First-principles data

We ran r2SCANh on Cu4MgO5 in C2/c and found that its volume is 10 Å³/atom.
When Sr4NiO5 in P-3m1 is calculated with r2SCAN+U, the theoretical band gap is 2.0 eV.
We ran r2SCAN+rVV10 on EuNi3N3 in C2/c and found that its magnetic moment is 0.0 μB/atom.
When SiO2 (P42/mnm) is measured, the optical gap is 8.75 eV (single crystal, 290 K, optical absorption threshold). We ran DFT-HSE06 on SiO2 in I-42d and found that its theoretical least direct gap is 7.72 eV.
When TiSn3O5 in C2/c is calculated with r2SCAN+rVV10, the volume is 17 Å³/atom.
We ran DFT-r2SCAN on La2MnIrN4 in P4/mmm and found that its density is 8.18 g/cm³, its energy above competing phases is 107 meV/atom, its cohesive energy is 5.58 eV/atom and its states at Fermi level is 0.28 per eV per atom.
We ran DFT-r2SCAN on Sr2HfZn in I4/mmm and found that its formation energy is 0.6 eV/atom.
When Sr2Hf3S8 in C2/m is calculated with r2SCAN+rVV10, the density is 4.90 g/cm³, the energy above competing phases is 33 meV/atom and the cohesive energy is 5.75 eV/atom.
We ran r2SCAN+rVV10 on Ni2GeTe5 in Pm and found that its magnetic moment is 0.0 μB/atom.
We ran r2SCAN+rVV10 on Ag2ZnSiS4 in I-4 and found that its shear modulus is 16 GPa and its Young's modulus is 45 GPa.
We ran the RPA on the bulk modulus (on r2SCAN's orbitals) on BiPtRhIrO6 in Cccm and found that its bulk modulus by the RPA is 217 GPa.
We ran r2SCAN+U on CuAlCrO4 in C2/c and found that its density is 5.02 g/cm³ and its energy above competing phases is 22 meV/atom.